First-principles data

compound & space group & case & method & remark & unscreened plasma energy in the basal plane [eV] & experiment \\
\hline
WC-type NbN & P-6m2 & at 12 GPa & PBEsol & doubtful & 1.949 & NbN (Fm-3m): plasma energy 9.15 eV (film, Drude-Lorentz fit to a published dielectric function) \\
niobium monophosphide (NbP) & P-6m2 & - & AM05 & doubtful & 2.020 & - \\